| Compound | Space group | System | Functional | Remark | Result | expt. |
|---|---|---|---|---|---|---|
| Ge3Si4C3 | R3m | +1.5% uniaxial strain along [11-20] | r2SCAN | - | lattice parameter a 3.441 Å; c-axis length 43.88 Å; density 4.021 g/cm³; average nearest-neighbor distance ⟨dNN⟩ 1.991 Å; shortest Si–neighbor distance in the first coordination shell 1.881 Å; longest Si bond length in the first coordination shell 2.394 Å | - |
| rutile CuF2 | P42/mnm | - | PBEsol+DMFT | - | highest long-lived on-site d-electron moment in the paramagnetic (PM) phase 0.965 μB; maximum equal-time d-shell moment 0.983 μB | - |
| HfPtS8TiZr | P2/m | - | SOGGA11 | - | directional harmonic mean hole mass ⟨1/mh*⟩⁻¹ 0.318 m0; median optical excitation energy 2.961 eV | - |
| Ti4CuNi | P4/mmm | - | HISS | - | volume 14.8 Å³ per atom | - |
| PtSi3Sr | I4mm | - | LDA | - | computed bandgap 0.00 eV | - |
| AmClO | P4/nmm | uniaxial strain ε = +1.5% along [110] | HSE06 | - | volume 18.4 Å³ per atom | unstrained AmClO (P4/nmm): volume = 18.08 Å³/atom (diffraction) |
| Br2Ca3Fe2O5 | I4/mmm | - | r2SCAN | - | volume 16.0 Å³ per atom | - |
| Bi2NiRuZr2 | I-42d | - | PBEsol | - | ΔHf -0.48 eV atom⁻¹ | - |
| ordered Ba0.5Sr1.5Cd2Bi2S | Amm2 | - | SevenNet-l3i5 (machine-learned potential) | - | volume 32.6 Å³ per atom | - |
| CsLi2O4RbSn | P-1 | - | r2SCAN | - | ΔHf -1.86 eV atom⁻¹ | - |
| NaLiAuF6 | P-31c | on the lattice of NaLiCuF6 | OFR2 | doubtful: the average over energy may be far from the value at the Fermi level itself, and can even change the other way | near-Fermi-level density of states (DOS, window half-width ≈ 0.4 eV) 0.607 states/eV per atom | - |
| Xe | Fm-3m | 8 GPa | LDA | - | electron band mass 0.41 m0 | - |